ordered HgSe<sub>0.4</sub>Te<sub>0.6</sub> (space group #160) by SevenNet-l3i5 (machine-learned potential) -> volume 34.5 Å3/atom
ferroelectric LiTaO<sub>3</sub> (space group #161), -0.75% uniaxial strain along [11-20] by GGA-PBE -> volume 10.8 Å3/atom [experiment: unstrained LiTaO3 (R3c): volume = 10.57 Å³/atom (293 K, diffraction)]
ordered Zr<sub>0.25</sub>Ti<sub>0.75</sub>Si (space group #47), +1% uniaxial strain along [100] by GGA-PBEsol -> longest Ti–X distance (X = first-shell neighbor) 2.901 Å, average lateral strain -0.394 %
CuZr (space group Pm-3m), +1% biaxial strain in the (111) plane by PET-MAD-S 1.6 (machine-learned potential) -> volume 17.4 Å3/atom
ordered Ge<sub>0.5</sub>Si<sub>0.5</sub>O<sub>2</sub> (space group #18), at 2 GPa by GGA-PBE -> a-axis length 4.232 Å, unit-cell parameter b 4.687 Å, c 5.251 Å, theoretical density 5.251 g/cc, average nearest-neighbor distance ⟨d<sub>NN</sub>⟩ 1.823 Å, min. Si–1NN distance 1.796 Å
ZrVS<sub>4</sub> (space group #164) by r²SCAN -> N(E) within ~0.4 eV of E<sub>F</sub> 0.370 states/eV per atom, DOS spin polarization near E<sub>F</sub> 82.73 %, highest spin moment of any atom 1.246 μB
ordered Zr<sub>0.5</sub>Ti<sub>0.5</sub>S<sub>2</sub> (space group #115), at 4 GPa by RPBE -> volume 19.2 Å3/atom
CuTiSn (space group P63mc) by GGA-PBE -> volume 17.1 Å3/atom
Hf3In2Ga3 (space group P-6m2) by PET-OMat-S (machine-learned potential) -> shear modulus (VRH average) 34.39 GPa, E<sub>VRH</sub> 90.23 GPa, elastic constant C<sub>11</sub> 114.0 GPa, elastic constant C<sub>12</sub> 61.84 GPa, elastic constant C<sub>13</sub> 54.87 GPa, elastic constant C<sub>33</sub> 151.9 GPa
ordered Mg<sub>0.5</sub>Zn<sub>0.5</sub>O (space group #26), +1% uniaxial strain along [100] by rigid-ion Morse (force field) -> lowest Γ-point phonon frequency excluding acoustic modes (imaginary reported as negative) 99.13 cm-1
BaSrHfSnO<sub>6</sub> (space group #216) by RPBE -> computed E<sub>g</sub>^dir 4.215 eV
Hf<sub>2</sub>TiNbN<sub>4</sub> (space group #65), +0.5% biaxial strain in the (001) plane by GGA-PBEsol -> volume 10.7 Å3/atom